Calculated properties

Al2Te5 (space group I4/m, tetragonal) by r2SCAN+rVV10 => stiffness coefficient c16 -5.4 GPa
Ga4GeSb2Se (space group I-42m, tetragonal) by r2SCAN+rVV10 => modulus of elasticity in shear 34.6 GPa, E 86.5 GPa, Poisson's ratio σ 0.25, density ρ 5.39 g/cm³, incompressibility K 57.7 GPa, universal anisotropy 0.46
Mn2O2Se (space group I4/mmm, tetragonal) by r2SCAN => mean Bader atomic volume of manganese 9.4 Å³, mean Bader atomic volume of oxygen 11.9 Å³, mean Bader atomic volume of selenium 24.9 Å³
Zr2TiTe6 (space group C2/m) by r2SCAN+rVV10 => stiffness coefficient c46 8.9 GPa
Hf2CsBr9 (space group P2/c, monoclinic) by r2SCAN+rVV10 => energy above the convex hull 0.0 meV/atom, E_coh 3.99 eV/atom, density ρ 5.06 g/cm³, SOC-corrected formation energy -1.700 eV/atom
CuAg2P2O7 (space group C2/c, monoclinic) by r2SCAN+U => energy above the convex hull 0.0 meV/atom, density ρ 4.66 g/cm³
Sn3Ag3Sc2 (space group Pmmm, orthorhombic) by r2SCAN (remark: metallic, and in good metals electrons carry most of the heat) => ratio of bulk modulus to shear modulus 2.52, vl 4.01 km/s, transverse acoustic velocity 2.04 km/s, Debye sound velocity vD 2.29 km/s, TD 249 K, minimum lattice thermal conductivity 0.60 W/(m K)
KInF4 (space group Pnma) by r2SCAN+SOC => spin-splitting energy ΔE (VB) 0.00 meV, coefficient α of the SOC-induced valence-band spin splitting 0.00 eV Å, conduction-electron spin splitting 0.00 meV, linear spin-splitting coefficient of the conduction band 0.00 eV Å
tin monoxide (space group Pca2_1, orthorhombic) by r2SCAN+rVV10 => ratio of bulk modulus to shear modulus 1.13, vl 2.70 km/s, transverse acoustic velocity 1.72 km/s, Debye sound velocity vD 1.89 km/s, TD 211 K, minimum lattice thermal conductivity 0.48 W/(m K) [lab value: SnO (P4/nmm): Debye temperature 335 K (polycrystal, from elastic constants, ultrasonic pulse-echo speeds of sound)]
Cu(NH3)2Cl2 (space group Cmcm) by r2SCAN+rVV10 shifted to the HSE06 gap => energy at which direct absorption first reaches 1 per micrometre 3.49 eV, calculated absorption threshold measured from the band-gap energy 0.15 eV, energy at which direct absorption first reaches 10 per micrometre 3.65 eV, direct contribution to the absorption coefficient at 589 nm 0.00 per μm, ideal PCE at 0.5 μm absorber thickness (direct transitions only) 1.3 %
PaTh2S3 (space group P-3m1, trigonal) by r2SCAN => DOS at the Fermi level (SOC included) 1.01 per eV per atom
Rh3Y2La2 (space group I2_13, cubic) by r2SCAN => modulus of elasticity in shear 24.7 GPa, E 66.0 GPa, Poisson's ratio σ 0.33, density ρ 7.46 g/cm³, incompressibility K 66.6 GPa, universal anisotropy 0.44
NpSr2NaO6 (space group P2_1/c, monoclinic) by r2SCAN => calculated band-gap energy 1.4 eV
Ir5Mo3 (space group Amm2, orthorhombic) by r2SCAN => ε1 at 633 nm 8.7, imaginary part of the dielectric function at 633 nm 41
K3TiS3 (space group C2/m) by r2SCAN+rVV10 => splitting of the top two valence bands 2.40 eV
MnH2Cl6 (space group C2/c, monoclinic) by r2SCAN+U+rVV10 => formation energy from the elements -0.8 eV/atom
Ag2CaF4 (space group Cmmm, orthorhombic) by r2SCAN => mean Bader atomic volume of silver 20.3 Å³, mean Bader atomic volume of calcium 11.6 Å³, mean Bader atomic volume of fluorine 15.1 Å³
Sr3PbTe4 (space group P4/mmm) by r2SCAN+SOC => spin-splitting energy ΔE (VB) 0.00 meV, coefficient α of the SOC-induced valence-band spin splitting 0.00 eV Å, conduction-electron spin splitting 0.00 meV, linear spin-splitting coefficient of the conduction band 0.00 eV Å
BiTeSe4 (space group P2/m) by r2SCAN+rVV10 => stiffness coefficient c46 -8.7 GPa
CrPuB2O6 (space group R-3, rhombohedral) by r2SCAN+U => absolute local spin moment on Cr including SOC 2.50 Bohr magnetons, absolute local spin moment on Pu including SOC 4.34 Bohr magnetons, spin contribution to the total magnetic moment with SOC 7.88 μB per formula unit
Zn16IrSc2 (space group R3m, rhombohedral) by r2SCAN => spectral width of the hyperbolic regime 0.00 eV, avg. Im ε_inter for λ from 800 to 2500 nm 56
Cu2F3 (space group P-1, triclinic) by r2SCAN+U => Cu 3d orbital occupancy per atom 9.5, centre of gravity of the occupied Cu 3d states with respect to the top of the valence band -2.65 eV, F 2p orbital occupancy per atom 5.7, centre of gravity of the occupied F 2p states with respect to the top of the valence band -5.44 eV
C12H8N2O6S (space group Pmn2_1, orthorhombic) by r2SCAN+rVV10 => mean atomic volume 10 Å3/atom
copper(II) nitrate (space group P-1, triclinic) by r2SCAN+rVV10 shifted to the HSE06 gap => principal refractive index at 589 nm (axis inclined 8° to c) 1.55, index of refraction at 589 nm along a principal axis tilted 53° from b 1.97, 589 nm refractive index along an indicatrix axis inclined at 24° to a 2.09